[strained cells' stresses (r²SCAN)] α-KNO3 in Pnma, no. 62: longitudinal elastic modulus (AMSET input) = 32 GPa
[DFT-PBEsol] Sn2CuCoSc2 in P3m1, no. 156: total magnetic moment per atom = 0.00 μB/atom
[DFT-r2SCAN] Zn3Ta in Pm-3m, no. 221: root mean square Fermi velocity = 6.81 10⁵ m/s, ω_p,a = 4.87 eV, Drude plasma frequency for E ∥ b = 4.87 eV, c-axis plasma frequency = 4.87 eV
[r²SCAN+rVV10] Rb2SeS2 in Cmc21, no. 36: total magnetic moment per atom = 0.00 μB/atom
[DFT-HSE06] telluronevskite (Bi3TeSe2): mean atomic volume = 33.0 Å³ per atom
[an optimally tuned hybrid] LiBC4N4 in P-43m, no. 215: computed band gap = 10.88 eV
[r²SCAN+rVV10] BiSc2As in R-3m, no. 166: total magnetic moment per atom = 0.00 μB/atom
[DFT-r2SCAN] Ti3Ge in Cmcm: computed band gap = 0.00 eV
[r²SCANh] MgHgZn2S4 in I-42m: static k value = 9.5
[DFT-PBEsol] TbCu2In in Fm-3m: mean atomic volume = 17.5 Å³ per atom; vs experiment: volume = 18.10 Å³/atom (diffraction)
[DD-r²SCANH with spin-orbit coupling] In2Ba2O5 in Ima2, no. 46: computed band gap = 3.15 eV; vs experiment: optical gap = 2.94 eV (at an unstated temperature, by diffuse reflectance spectroscopy, on a polycrystal)
[DFT-r2SCAN] Cd3Te2O6Cl2 in C2/m, no. 12: optical dielectric constant = 3.75
[anisotropic Eliashberg theory in r²SCAN] Sc3RuSi3 in Pnma: T_c (anisotropic Eliashberg, r2SCAN, any SOC correction included) = 1.3 K
[DFT-r2SCAN] Co5Fe12Y2 in R-3m, no. 166, (02-21) face: surface energy per unit area = 2.20 J/m^2
[r²SCAN, from the optical spectrum] koutekite (Cu5As2): Drude plasma frequency = 4.80 eV
[DFT-r2SCAN] GaPdBa in Pnma, no. 62: total magnetic moment per atom = 0.00 μB/atom